Computed values

DFT (LDA) gives double perovskite Cs2KInF6 a volume of 18.5 Å³ per atom.
Measurements on ZrSi (Cmcm) find a volume of 17.49 Å³/atom (diffraction). DFT-PBE predicts that β-ZrSi (Cmcm) has a volume of 17.7 Å³ per atom.
PBE+D3(BJ) gives InGaN2 (P3m1) an energy of formation of -0.22 eV per atom.
DFT (LDA) predicts that Tl3Mg (P6_3/mmc) (-3% uniaxial strain parallel to [11-20]) has an energy relative to the unstrained cell of 0.907 meV/atom and a uniaxial stress, positive in tension of -0.424 GPa.
DFT-PBEsol gives Li2ZrWO6 (P4/m) an elastic constant C33 of 471.1 GPa and an elastic constant C44 of 54.86 GPa.
DFT-PBEsol predicts that a free-standing 2D crystal of In2SeS (remark: doubtful) has an ionization potential of 6.31 eV.
MACE-MPA-0 (machine-learned potential) gives PrTiO2S (P4/mmm) (remark: not the ground state) a lowest optical phonon at the zone centre (negative if imaginary) of -184.7 cm⁻¹.
PET-MAD-S 1.6 (machine-learned potential) gives CrMoO6 (Cmmm) a volume of 13.7 Å³ per atom.
SevenNet-0 (machine-learned potential) predicts that Ba2ScNbO6 (P4/mmm) has a volume of 14.6 Å³ per atom.
DFT-PBE predicts that Tm3Fe4Ge4 (Immm) has a volume of 16.9 Å³ per atom.
DFT-PBE predicts that YScTa2Ga4As4 (C222) (+2% uniaxial strain parallel to [100]) has a density of states within about 0.4 eV of the Fermi level of 0.435 states/eV per atom.
DFT-PBE gives LaV12B6 (R-3m) an energy of formation of -0.25 eV per atom.
DFT-r2SCAN gives Mg2GeHfO6 (Cc) (remark: doubtful) a hole mass (harmonic mean over directions) of 6.887 m_e.
DFT-PBEsol gives PdNiSi2 (Pmc2_1) (+2% axial strain along [001] at fixed cross-section) a mean distance to the nearest neighbour of 2.337 Å, a shortest distance from Pd to its first shell of neighbours of 2.408 Å and a longest distance from Pd to its first shell of neighbours of 2.837 Å.
RPBE gives scheelite NaReO4 (remark: doubtful) a hole mass (harmonic mean over directions) of 4.599 m_e.
DFT (LDA) gives RuCuGa4 (Pmmm) (biaxially strained by -0.75% in the (001) plane) a density of states within about 0.2 eV of the Fermi level of 0.348 states/eV per atom, an energy relative to the unstrained cell of 1.054 meV/atom and a mean in-plane stress, positive in tension of -1.467 GPa.